Simulation summary

| Crystal | Space group | System | lab value | Method | Remark | Result |
|---|---|---|---|---|---|---|
| Fe3Sn | P63/mmc | - | a = 5.46 Å (Ni3Sn type, high-temperature phase) | DFT-PBEsol | - | length of lattice vector a 5.351 Å; c-axis lattice parameter 4.254 Å; mass density 9.012 g/cc; ⟨d$_{NN}$⟩ 2.499 Å; minimum distance from Sn to its nearest neighbors 2.679 Å; longest Sn bond length in the first coordination shell 2.711 Å |
| Sc$_5$HfN$_5$ | C2/m, #12 | at 9 GPa | - | DFT-r2SCAN | - | length of lattice vector a 9.969 Å; length of lattice vector b 4.439 Å; c-axis lattice parameter 6.288 Å; mass density 5.959 g/cc; ⟨d$_{NN}$⟩ 2.184 Å; minimum distance from Hf to its nearest neighbors 2.213 Å |
| Co$_4$AuGa$_5$ | P4/mmm, #123 | - | - | DFT-r2SCAN | - | length of lattice vector a 2.858 Å; c-axis lattice parameter 15.48 Å; mass density 10.26 g/cc; ⟨d$_{NN}$⟩ 2.502 Å |
| Sr4TiCoO8 | Cmmm | at 4 GPa | - | DFT-r2SCAN | doubtful: the cell may not be fully relaxed | length of lattice vector a 5.359 Å; length of lattice vector b 12.41 Å; c-axis lattice parameter 5.354 Å; minimum distance from Co to its nearest neighbors 1.860 Å; longest Co bond length in the first coordination shell 1.914 Å |
| SrPd$_2$Sn$_2$ | P4/nmm, #129 | - | - | DFT-r2SCAN | - | length of lattice vector a 4.667 Å; c-axis lattice parameter 10.69 Å; mass density 7.672 g/cc; ⟨d$_{NN}$⟩ 2.844 Å |
| C7H6ClNO2 | P-1 | at 1.5 GPa | C7H6ClNO2 (P-1): a = 3.872, b = 5.807, c = 17.372 Å (single crystal, 293 K, single-crystal X-ray diffraction, on the paper's own axes) | HSE06+D3 | - | length of lattice vector a 3.639 Å; length of lattice vector b 5.472 Å; c-axis lattice parameter 16.82 Å; mass density 1.742 g/cc; ⟨d$_{NN}$⟩ 1.195 Å; minimum distance from H to its nearest neighbors 1.079 Å |
| CaPtGa$_6$ | P4/mmm, #123 | -1% equibiaxial strain in (001) | - | DFT-r2SCAN | - | length of lattice vector a 4.252 Å; c-axis lattice parameter 8.273 Å; mass density 7.257 g/cc; ⟨d$_{NN}$⟩ 2.615 Å; minimum distance from Ca to its nearest neighbors 3.243 Å; longest Ca bond length in the first coordination shell 3.439 Å |
| carbon dioxide-III | Cmce, #64 | at 2 GPa | CO2 (cubic, Pa-3) at ambient pressure: density 1.56 g/cm³ (194 K) | HSE06+D3 | - | length of lattice vector a 5.229 Å; length of lattice vector b 4.681 Å; c-axis lattice parameter 6.316 Å; mass density 1.891 g/cc; ⟨d$_{NN}$⟩ 1.161 Å; minimum distance from C to its nearest neighbors 1.161 Å |
| BaMgZn2 | R3m | +2% uniaxial strain along [0001] | - | DFT-r2SCAN | - | length of lattice vector a 4.489 Å; c-axis lattice parameter 19.16 Å; mass density 4.356 g/cc; ⟨d$_{NN}$⟩ 2.882 Å; minimum distance from Zn to its nearest neighbors 2.592 Å; longest Zn bond length in the first coordination shell 2.793 Å |
| MoReSe$_2$Te$_2$ | P-6m2, #187 | - | - | rev-vdW-DF2 | - | length of lattice vector a 3.478 Å; c-axis lattice parameter 13.25 Å; mass density 8.319 g/cc; ⟨d$_{NN}$⟩ 2.628 Å |
| SnSi4C3Ge2 | Imm2 | - | - | r2SCAN+rVV10 | - | length of lattice vector a 3.116 Å; length of lattice vector b 3.226 Å; c-axis lattice parameter 31.79 Å; mass density 4.285 g/cc; ⟨d$_{NN}$⟩ 2.025 Å |
| ordered Cd$_{0.25}$Hg$_{0.5}$Zn$_{0.25}$Te | I-4, #82 | - | - | DFT-PBEsol | - | length of lattice vector a 6.392 Å; c-axis lattice parameter 12.80 Å; mass density 6.919 g/cc; ⟨d$_{NN}$⟩ 2.705 Å |